Compound  Space group  System  Method  Remark  Result  measured
GaAl<sub>3</sub>N<sub>2</sub>As<sub>2</sub>  P3m1  -  GGA-PBEsol  without LO-TO splitting  highest zone-center phonon frequency 674 cm⁻¹  -
Sr<sub>2</sub>Ge  Fm-3m  -0.5% [111] uniaxial strain  AM05  -  volume 37 Å³ per atom  unstrained Sr2Ge (Pnma): volume 33.67 Å³/atom (diffraction)
TaW4Mo  P-3m1  -  r²SCAN  -  volume 16 Å³ per atom  -
Pt<sub>4</sub>SO<sub>3</sub>  I-42m  -  r²SCAN  -  density of states within about 0.4 eV of the Fermi level 0.171 states/eV per atom; shear modulus (Hill average) 39.99 GPa; Young's modulus (Hill average) 112.0 GPa; highest zone-centre vibration of the computed cell 586.0 cm⁻¹; energy of mixing from PtS and PtO in the P42/mmc structure 7.369 meV/atom; Poisson's ratio (Hill average) 0.400  -
Sr<sub>2</sub>ThLi<sub>2</sub>Se<sub>5</sub>  C2/m  in the unit cell of Sr<sub>2</sub>ThLi<sub>2</sub>S<sub>5</sub>  GGA-PBEsol  doubtful  static dielectric constant 16  -
WRu<sub>2</sub>Ir  P4/mmm  -  HSE  -  calculated band gap 0.0 eV  -
MgHg<sub>2</sub>Zn<sub>3</sub>S<sub>6</sub>  P3m1  P = 2 GPa  HSE  -  lowest optical phonon at the zone centre (negative if imaginary) 21.72 cm⁻¹  -
CoSiO3  Pmma  -  r²SCAN  -  net magnetic moment 0.6 μB per atom  -
K<sub>2</sub>NbAsO<sub>6</sub>  Fm-3m  -  DSH  -  calculated smallest direct gap 4.364 eV  -
W  Pm-3n  biaxial ε<sub>∥</sub> = -1.2%, (110) plane  HSE  -  calculated band gap 0.0 eV  unstrained W (β, Pm-3n): band gap 0 eV (a metal, no gap)
SrRu<sub>2</sub>SiP  I4mm  -  PET-OMat-S (machine-learned potential)  -  formation energy -0.8 eV per atom  -
Ni<sub>3</sub>Ag<sub>3</sub>O<sub>4</sub>  R-3m  -  r²SCAN  -  net magnetic moment 0.5 μB per atom  -
Zr6GaAl  P-6m2  -  GGA-PBEsol  -  bulk modulus 107 GPa  -
Cs2TeN2  R-3m  -  HSE  -  formation energy -0.7 eV per atom  -
CaSiN<sub>2</sub>  I-42d  -  GGA-PBEsol  -  elastic Debye temperature 700.3 K  -
Ga3AlSbAs3  Amm2  -  HSE  -  mean electron effective mass 0.10 electron masses  -
CsK<sub>2</sub>TlCl<sub>4</sub>  P2/m  biaxial ε<sub>∥</sub> = +1.6%, (001) plane  HISS  -  calculated smallest direct gap 5.577 eV; energy relative to the unstrained cell 1.191 meV/atom; mean in-plane stress, positive in tension 0.341 GPa  -
Tl3H2F  I4/mmm  -  GGA-PBEsol  -  formation energy -0.2 eV per atom  -
NbNi<sub>2</sub>In  P4/mmm  -  r²SCAN  -  lattice constant a 3.151 Å; lattice constant c 6.071 Å; density 8.956 g/cm³; mean distance to the nearest neighbour 2.644 Å  -
Mg2V2O7  C2/m  -  EV93  -  mean electronic relative permittivity 4.122; long-wavelength refractive index (mean over directions) 2.030  -
TlMgInI<sub>2</sub>Br<sub>4</sub>  C2  -  DFT-LDA  -  hole mass (harmonic mean over directions) 0.766 m_e  -
In<sub>4</sub>P<sub>3</sub>As  P3m1  +1.6% [0001] uniaxial strain  GFN1-xTB (tight binding)  -  volume 27 Å³ per atom  -
AuCuZn  P3m1  -  r²SCAN  -  lattice constant a 4.226 Å; lattice constant c 2.764 Å; density 12.66 g/cm³; mean distance to the nearest neighbour 2.547 Å  -
Ba4Cd4SiGe3  I4mm  -  r²SCAN  -  formation energy -0.5 eV per atom  -